Computed values

Task: estimate the PBEsol+D3(BJ)-ATM result for CaSnF6 [Fm-3m] (remark: without LO-TO splitting).
Answer: highest phonon wavenumber at q = 0 (without LO–TO splitting) 618 cm⁻¹

Task: estimate the DFT-LDA result for BiRhI6 [C2] (remark: without LO-TO splitting).
Answer: highest phonon wavenumber at q = 0 (without LO–TO splitting) 222 cm⁻¹

Q: What does PET-OMat-S (machine-learned potential) give for Na2InPS4 [I-42m] (remark: without LO-TO splitting)?
A: The highest phonon wavenumber at q = 0 (without LO–TO splitting) is 508 cm⁻¹.

Task: estimate the Hartree-Fock+SOC result for Ca2InSbO6 [C2/m] (remark: without LO-TO splitting).
Answer: highest phonon wavenumber at q = 0 (without LO–TO splitting) 856 cm⁻¹

Q: What does r2SCAN meta-GGA give for HfRuIrAl [F-43m] (remark: without LO-TO splitting)?
A: The highest phonon wavenumber at q = 0 (without LO–TO splitting) is 286 cm⁻¹.

Q: What does HSE06 hybrid DFT give for TaRuIrAl [Pmmm] (remark: without LO-TO splitting)?
A: The highest phonon wavenumber at q = 0 (without LO–TO splitting) is 319 cm⁻¹.

Task: estimate the r2SCAN meta-GGA result for YTlTe2 [R-3m] (remark: without LO-TO splitting).
Answer: highest phonon wavenumber at q = 0 (without LO–TO splitting) 174 cm⁻¹

Task: estimate the GGA-PBEsol result for SrY2F8 [C2/m] (-1.5% uniaxial strain along [001], other dimensions held) (remark: without LO-TO splitting).
Answer: highest phonon wavenumber at q = 0 (without LO–TO splitting) 455 cm⁻¹

Task: estimate the GGA-PBEsol result for Ga3AlNAs3 [Pm] (remark: without LO-TO splitting).
Answer: highest phonon wavenumber at q = 0 (without LO–TO splitting) 510 cm⁻¹

Q: What does SevenNet-0 (machine-learned potential) give for paramontroseite VO2 [Pnma] (+2.4% biaxial strain in the (010) plane) (remark: without LO-TO splitting)?
A: The highest phonon wavenumber at q = 0 (without LO–TO splitting) is 634 cm⁻¹.
Experiment gives unstrained VO2 (low-temperature phase, P21/c) a highest zone-centre phonon of 710 cm⁻¹ (infrared-active, E perpendicular to a_m, infrared spectroscopy).

Q: What does SevenNet-0 (machine-learned potential) give for LuFCl2 [C2/c] (remark: without LO-TO splitting)?
A: The highest phonon wavenumber at q = 0 (without LO–TO splitting) is 450 cm⁻¹.

Q: What does HSE06 hybrid DFT give for Na2AgInSe2 [P-6m2] (remark: without LO-TO splitting)?
A: The highest phonon wavenumber at q = 0 (without LO–TO splitting) is 178 cm⁻¹.

Q: What does MACE-MPA-0 (machine-learned potential) give for Pb4CGe3 [P-4m2] (+3% biaxial strain in the (001) plane) (remark: without LO-TO splitting)?
A: The highest phonon wavenumber at q = 0 (without LO–TO splitting) is 331 cm⁻¹.

Task: estimate the r2SCAN meta-GGA result for ZnInGa3 [Cm] (remark: without LO-TO splitting).
Answer: highest phonon wavenumber at q = 0 (without LO–TO splitting) 222 cm⁻¹

Task: estimate the r2SCAN meta-GGA result for Al4NP3 [Amm2] (at 8 GPa) (remark: without LO-TO splitting).
Answer: highest phonon wavenumber at q = 0 (without LO–TO splitting) 620 cm⁻¹

Task: estimate the SevenNet-0 (machine-learned potential) result for CaOF [C2/m] (remark: without LO-TO splitting).
Answer: highest phonon wavenumber at q = 0 (without LO–TO splitting) 752 cm⁻¹

Task: estimate the HSE06 hybrid DFT result for AgTaCl6 [R-3] (-0.75% biaxial strain in the (0001) plane) (remark: without LO-TO splitting).
Answer: highest phonon wavenumber at q = 0 (without LO–TO splitting) 381 cm⁻¹

Q: What does GGA-PBEsol give for Ba2ZrTiO6 [Fm-3m] (remark: without LO-TO splitting)?
A: The highest phonon wavenumber at q = 0 (without LO–TO splitting) is 779 cm⁻¹.

Task: estimate the r2SCAN+rVV10 result for SrPb2O2I2 [C2/m] (remark: without LO-TO splitting).
Answer: highest phonon wavenumber at q = 0 (without LO–TO splitting) 417 cm⁻¹

Task: estimate the PET-MAD-S 1.6 (machine-learned potential) result for BeCd4S2Te3 [R3m] (remark: without LO-TO splitting).
Answer: highest phonon wavenumber at q = 0 (without LO–TO splitting) 567 cm⁻¹

Q: What does HSE06 hybrid DFT give for MnTlSn [I4mm] (remark: doubtful: it relaxed to a cell whose proportions differ from the given one's by over 8%; without LO-TO splitting)?
A: The highest phonon wavenumber at q = 0 (without LO–TO splitting) is 136 cm⁻¹.

Task: estimate the GGA-PBEsol result for CdZn3Se4 [R3m] (remark: without LO-TO splitting).
Answer: highest phonon wavenumber at q = 0 (without LO–TO splitting) 234 cm⁻¹

Task: estimate the HSE06 hybrid DFT result for Lu2C3N6 [R-3c] (remark: without LO-TO splitting).
Answer: highest phonon wavenumber at q = 0 (without LO–TO splitting) 2308 cm⁻¹
Measurements on Lu2C3N6 (R-3c) find a highest zone-centre phonon of 2080 cm⁻¹ (infrared).

Q: What does GGA-PBEsol give for InAl5As6 [C222] (remark: without LO-TO splitting)?
A: The highest phonon wavenumber at q = 0 (without LO–TO splitting) is 375 cm⁻¹.

Q: What does HSE06 hybrid DFT give for HfTiSi [I4/mmm] (remark: without LO-TO splitting)?
A: The highest phonon wavenumber at q = 0 (without LO–TO splitting) is 356 cm⁻¹.

Task: estimate the GGA-PBEsol result for TiAuZnIn [F-43m] (remark: without LO-TO splitting).
Answer: highest phonon wavenumber at q = 0 (without LO–TO splitting) 164 cm⁻¹

Task: estimate the HSE06 hybrid DFT result for LuPt2Si2 [I4/mmm] (remark: without LO-TO splitting).
Answer: highest phonon wavenumber at q = 0 (without LO–TO splitting) 467 cm⁻¹

Task: estimate the GGA-PBEsol result for MoIr [Cmmm] (remark: without LO-TO splitting).
Answer: highest phonon wavenumber at q = 0 (without LO–TO splitting) 220 cm⁻¹

Q: What does rVV10 give for TiSnTe4 [P3m1] (+0.75% biaxial strain in the (0001) plane) (remark: without LO-TO splitting)?
A: The highest phonon wavenumber at q = 0 (without LO–TO splitting) is 213 cm⁻¹.

Q: What does GGA-PBEsol give for EuIr2Ge2 [I4/mmm] (remark: without LO-TO splitting)?
A: The highest phonon wavenumber at q = 0 (without LO–TO splitting) is 274 cm⁻¹.

Task: estimate the HSE06 hybrid DFT result for ScZrN2 [P4/mmm] (-1.5% uniaxial strain along [110]) (remark: without LO-TO splitting).
Answer: highest phonon wavenumber at q = 0 (without LO–TO splitting) 559 cm⁻¹

Q: What does GGA-PBEsol give for LiTlMoF6 [P312] (remark: without LO-TO splitting)?
A: The highest phonon wavenumber at q = 0 (without LO–TO splitting) is 579 cm⁻¹.